Computed values

Ba2ZrVS6 [P-3m1], +0.75% biaxial strain in the (11-20) plane; DFT-PBE; atomic volume: 24.4 Å3/atom
Bi3Na5Sr2 [I4/mmm]; PET-OMat-S (machine-learned potential); atomic volume: 36.3 Å3/atom
PdPt3 [Cmmm], -1% [100] uniaxial strain; EAM (force field); atomic volume: 14.9 Å3/atom
ordered MoS0.25Se1.75 [Pm], +1.2% [100] uniaxial strain; rev-vdW-DF2; atomic volume: 20.9 Å3/atom
h-BN-type MgO, biaxially strained by -2.4% in the (11-20) plane; rigid-ion Morse (force field); atomic volume: 11.1 Å3/atom; vs lab value: unstrained MgO (Fm-3m): volume = 9.35 Å³/atom (300 K, diffraction)
CsLuO8S2 [C2/m]; PBE+D3(BJ); atomic volume: 18.3 Å3/atom
O7SnSr3V [I4mm]; PBE+U; atomic volume: 14.0 Å3/atom
GaSb [R-3m], under an applied pressure of 2 GPa; DFT-PBEsol; atomic volume: 27.7 Å3/atom
AgCl4In [C2/m]; PBE+D3; atomic volume: 25.4 Å3/atom
HfWVC3 [P3m1]; DFT-PBE; atomic volume: 10.6 Å3/atom
Co6Fe5Ti [P2/m]; EAM (force field); atomic volume: 11.7 Å3/atom
AlAs4GaSc2 [P4/mmm]; PET-MAD-S 1.6 (machine-learned potential); atomic volume: 20.0 Å3/atom